hexagonal tungsten carbide, at the lattice parameters of WN; CHGNet 0.3.0 (machine-learned potential); GH: 88.68 GPa; isotropic Young's modulus in the Voigt–Reuss–Hill (VRH) scheme: 245.7 GPa; c11: 559.5 GPa; c12: 325.7 GPa; c13: 230.4 GPa; c33: 528.8 GPa; vs measured: unstrained WC (P-6m2): shear modulus 265 GPa, Young's modulus 708.04 GPa (ceramic, hot-pressed), C11 720 GPa (single crystal, ultrasonic pulse-echo), C12 254 GPa (single crystal, ultrasonic pulse-echo), C13 267 GPa (single crystal), C33 972 GPa (single crystal, ultrasonic pulse-echo)